Computed values

At the GGA-PBEsol level, tetragonal CoPt$_{2}$Sn (P4/mmm) (cell parameters taken from RhPt$_{2}$Sn) shows a magnetization M of 0.3 μ_B/atom.

At the HSE level, monoclinic CoAgTe$_{4}$ (P2/m) (1.5 GPa) shows a mean atomic volume of 25 Å3/atom.

According to HSE, monoclinic ordered Cs$_{0.75}$Rb$_{1.25}$S (Pm) has a minimum optical phonon frequency ω$_{min}$ at the Γ point (imaginary modes negative) of 27.05 cm⁻¹.

At the rev-vdW-DF2 level, ScAlPAs (Cc) shows a mean atomic volume of 25 Å3/atom.

At the DFT-LDA level, tetragonal ZnTl$_{2}$SnSb$_{4}$ (I-42m) (remark: without LO-TO splitting) shows a top zone-centre optical mode of 190 cm⁻¹.

According to GGA-PBEsol, PtSnSb (Pmn21) has a formation energy per atom of -0.5 eV atom⁻¹.

At the GGA-PBEsol level, MgZn7S4O4 (Cm) (remark: doubtful) shows an average high-frequency dielectric constant of 5.580 and a mean long-wavelength refractive index of 2.362.

At the GGA-PBEsol level, hexagonal RbCaCO$_{3}$F (P-6m2) shows a conduction-band effective mass of 0.56 m₀.

At the MACE-MPA-0 (machine-learned potential) level, orthorhombic RbIO$_{3}$ (Pmn2$_{1}$) shows a mean atomic volume of 20 Å3/atom. Experiment gives RbIO3 (Pm-3m) a volume of 18.47 Å³/atom (diffraction).

At the GGA-PBEsol level, monoclinic KAgCdS$_{2}$ (P2/c) shows a mean atomic volume of 26 Å3/atom.

According to GGA-PBEsol, rhombohedral ordered In$_{0.6}$Ga$_{0.4}$As (R3m) (+3% isotropic strain within the (0001) plane) has a mean atomic volume of 27 Å3/atom.

According to r²SCAN, HgP2 (Pna21) has a total (electronic + ionic) dielectric constant of 15.